Simulation summary

Formula  Space group  Case  Theory  Remark  Result  expt.
Co1 Mn1 Ni2  #25  -  PET-OMat-S (machine-learned potential)  -  Hill shear modulus 83.29 GPa; VRH Young's modulus 211.6 GPa  -
Al2 As1 P1  #160  -  revPBE+D3(BJ)  -  me* 0.31 m0  -
GaS (gallium monosulfide)  #187  -  PBE0@PBE  -  calculated min. direct gap 3.108 eV  GaS (phase not stated): smallest direct gap = 3.05 eV (single crystal, 77 K)
Al5 Co4 Ni1  #83  -3.6% biaxial strain in the (001) plane, other dimensions held  PW91  -  calculated E_gap 0.00 eV  -
Ni1 Ru1 Si2  #4  +1.6% uniaxial strain along [001]  GGA-PBEsol  -  a-axis lattice constant 4.542 Å; cell length b 4.575 Å; length of lattice vector c 4.633 Å; crystallographic density Dx 7.450 g cm⁻³; avg. NN distance rNN 2.374 Å; shortest center-to-vertex distance in the Si coordination polyhedron 2.361 Å  -
O1 Te5 Zn6  #157  -  MACE-MPA-0 (machine-learned potential)  -  average volume per atom 25.7 A^3/atom  -
Ca2 Ni1 O6 V1  #123  -  SevenNet-0 (machine-learned potential)  -  average volume per atom 11.1 A^3/atom  -
SnSi2  I-4m2  -1.5% biaxial strain in the (001) plane  PET-OMAD-S (machine-learned potential)  -  strain energy 3.515 meV per atom; average in-plane stress (σxx + σyy)/2 (tensile > 0) -1.556 GPa  -
Cd1 Hg1 Se2  #156  on the lattice of HgZnSe2  PET-OMat-S (machine-learned potential)  -  B0 72 GPa  -
BaNi2P2O8  R-3  -  r2SCAN meta-GGA  -  max. atomic spin moment ms 1.710 μB  ordered moment = 2 μB (for Ni, 4.2 K, neutron diffraction)
W3MoS6Se2  P3m1  -  GGA-PBE  -  calculated E_gap 0.67 eV  -
ZrSnO4  Cmmm  -  GGA-PBEsol  without LO-TO splitting  highest optical phonon frequency at Γ 744 1/cm  -
Ce1 Hf1 N2  #123  -  PET-OMat-S (machine-learned potential)  without LO-TO splitting  highest optical phonon frequency at Γ 449 1/cm  -
Ag1 Cd1 Cu1  #74  +2% biaxial strain in the (010) plane  GGA-PBEsol  -  a-axis lattice constant 5.057 Å; cell length b 5.393 Å; length of lattice vector c 7.311 Å; crystallographic density Dx 9.454 g cm⁻³; avg. NN distance rNN 2.703 Å; shortest center-to-vertex distance in the Cd coordination polyhedron 2.981 Å  -
Ga2 In1 N6 Y3  #156  -  PET-OMAD-S (machine-learned potential)  -  B0 127 GPa  -
Ca2 O6 Sn1 Ti1  #25  at 4 GPa  rigid-ion Morse (force field)  doubtful  average volume per atom 11.9 A^3/atom  -
PtTe2 (platinum ditelluride)  #164  -  PBE+D3(BJ)  doubtful  average Fermi velocity 5.448 10⁵ m/s  -
cubic perovskite rubidium germanium triiodide  -  -  r²SCAN+D3(BJ)  -  average volume per atom 40.8 A^3/atom  volume = 43.07 Å³/atom (diffraction)
rock-salt lanthanum monoarsenide  #225  -  GGA-PBEsol  -  a-axis lattice constant 6.110 Å; crystallographic density Dx 6.226 g cm⁻³; avg. NN distance rNN 3.055 Å; shortest center-to-vertex distance in the As coordination polyhedron 3.055 Å; maximum first-shell bond length around arsenic 3.055 Å  a = 6.13 Å (NaCl type (B1))
Ge2 Na1 O6 Y1  #123  -  GW (G0W0@PBE)  -  calculated E_gap 2.96 eV  -
NbW2Mo3C6  P3m1  +4.5% uniaxial strain along [11-20]  r2SCAN meta-GGA  -  N(E) within ~0.4 eV of EF 0.270 states/eV per atom; strain energy 29.98 meV per atom; uniaxial stress (tension positive) 20.19 GPa  -
Ge1 Hf2 N4  #6  -  PET-MAD-S 1.6 (machine-learned potential)  -  wavenumber of the lowest-lying optical phonon at the Brillouin zone centre (negative if imaginary) -87.91 1/cm  -
Cr3 P1 Sn1  #113  on the lattice of Cr3GeP  GGA-PBEsol  -  net magnetization 0.19 Bohr magnetons per atom  -
C5 Nb4 Ta1  #12  -  GGA-PBEsol  -  N(E) within ~0.2 eV of EF 0.346 states/eV per atom  -
α-Ga4GeO8  #12  -  HSE06@PBE  -  calculated min. direct gap 4.098 eV  -
B2 TiPt  #221  -  AM05  -  average volume per atom 15.4 A^3/atom  volume = 16.26 Å³/atom (diffraction)
HfTi3O8  Immm  -1% uniaxial strain along [010]  GFN1-xTB (tight binding)  -  average volume per atom 9.6 A^3/atom  -
As1 Cd2 Cl1  #156  -  GGA-PBE  -  a-axis lattice constant 4.509 Å; length of lattice vector c 7.073 Å; crystallographic density Dx 4.470 g cm⁻³; avg. NN distance rNN 2.648 Å  -
Nb1 O8 Ta1 Ti2  #47  -  DFT-LDA  -  net magnetization 0.00 Bohr magnetons per atom  -
Cd6 S3 Se2 Te1  #8  -0.5% biaxial strain in the (001) plane  Stillinger-Weber (force field)  -  strain energy 0.456 meV per atom; average in-plane stress (σxx + σyy)/2 (tensile > 0) -0.545 GPa  -
SrVS3  P63/mmc  -  GGA-PBE  -  crystallographic density Dx 3.713 g cm⁻³; avg. NN distance rNN 2.552 Å; a-axis lattice constant 6.550 Å; length of lattice vector c 5.651 Å; average nearest-neighbor distance at the 12-coordinate Sr site 3.334 Å  -
Eu1 Mn4 P4 Sc1  #10  +2.4% uniaxial strain along [010], other dimensions held  SevenNet-0 (machine-learned potential)  -  strain energy 4.226 meV per atom; uniaxial stress (tension positive) 3.556 GPa  -